Simulation summary

compound	symmetry	case	functional	calculated bandgap energy [eV]	measured
PtAcSb	F-43m	-	HSE06	0.00	-
WMgO4	I4_1/a	-	r2SCAN	3.45	WMgO4 (wolframite, monoclinic, P2/c): band gap = 4.06 eV
K2HBr5	P2/m	-	r2SCAN+rVV10	2.58	-
K2Te	Fm-3m	-	DD-r2SCANH with spin-orbit coupling	3.90	-
HfBa2Si2O8	P4bm	-	GW (G0W0 from r2SCAN)	7.08	-
Hf2La3N6	I4/mmm	-	PBEsol	0.00	-
UNa2Te2O10	C2/m	-	r2SCAN	2.41	-
SnSr3SeS3	Cm	-	HSE06	1.27	-
Al2GaAsS3	Cm	start: r²SCAN	GW (G0W0 from r2SCAN)	2.70	-
W3O12B2	P31m	-	HSE06	3.68	-
Pb2C2O4Br2	C2/m	-	HSE06	3.96	-
ZrRbSF3	Pmma	-	r2SCAN+rVV10	2.08	-
Bi2BaLi4Te	P4/mmm	-	HSE06	0.30	-
Li3YI6	C2	-	r2SCAN+rVV10	3.47	-
BeP2O6	P43212	-	r2SCAN+rVV10	6.68	-
GaMg3Sr	P4/nmm	-	PBEsol	0.00	-
AlGaSe3	Cc	-	r2SCAN+rVV10	1.99	-
SnAsBr	P-3m1	-	HSE06	1.49	-
ScCu2	I4/mmm	-	r2SCAN+rVV10	0.00	-
cubic Na3PSe4	I-43m	-	HSE06	2.16	-
ordered Na0.5Li0.5AgTe	Pmn2_1	-	r2SCAN+rVV10	0.84	-
AgNbO3	Pmc21	-	DD-r2SCANH with spin-orbit coupling	3.41	AgNbO3 (Pbcm): band gap = 2.8 eV (polycrystal, UV-vis absorption)
ReO2F	Imma	-	vdW-DF-cx	0.00	-
ordered Ga0.5Al0.5	Cmc2_1	-	r2SCAN	0.00	-
YSbSe	P4/nmm	-	r2SCAN+rVV10	0.00	-
TiGe2O6	P42/mnm	-	HSE06	3.27	-
MgTa2B4O12	P-1	-	HSE06	5.70	-
YSeF	P4/nmm	-	HSE06	1.86	-
LiMgSCl	Pmn21	-	r2SCAN	4.50	-
Hg5TlCl11	C2/m	-	HSE06	3.72	-
Sn9Cu8NiMg9	P31m	-	r2SCAN	0.00	-
paralaurionite (PbOHCl)	-	-	HSE06	3.82	-